Calculated properties

We ran r2SCAN on antifluorite sodium oxide and found that its volume is 13.8 Å^3/atom. In experiments on Na2O (Fm-3m), the volume is 14.25 Å³/atom (diffraction). We ran r2SCAN on CuNiSe2 in P3m1 and found that its volume is 17.9 Å^3/atom. When Ag3O4 in P21/c is calculated with r2SCAN, the volume is 13.1 Å^3/atom. Experiment gives it a volume of 12.84 Å³/atom (diffraction). When high-barium disilicate is calculated with r2SCAN, the volume is 15.3 Å^3/atom. When it is measured, the volume is 15.19 Å³/atom (diffraction). When tetragonal TiScO in P4/nmm is calculated with r2SCAN, the volume is 13.3 Å^3/atom. When cubic TmSm3O6 in Ia-3 is calculated with r2SCAN+rVV10, the volume is 15.6 Å^3/atom. When anti-K2NiF4-type Bi2Ca4O is calculated with r2SCAN, the volume is 26.4 Å^3/atom. We ran r2SCAN+rVV10 on Mo3Se4 in R-3 and found that its volume is 21.4 Å^3/atom. Experiment gives it a volume of 21.06 Å³/atom (diffraction). When trigonal ordered Sr0.875Ca0.125Ta4O11 in P312 is calculated with r2SCAN, the volume is 13.1 Å^3/atom. We ran r2SCAN on monoclinic potassium cyanamide in C2/m and found that its volume is 17.9 Å^3/atom. When La2MoO6 in I41/acd is calculated with r2SCAN, the volume is 15.0 Å^3/atom. In experiments on La2MoO6 (I-42m), the volume is 14.85 Å³/atom (diffraction). When tetragonal ordered Ge0.5Si0.5O2 in I-4 is calculated with HSE06, the volume is 15.7 Å^3/atom.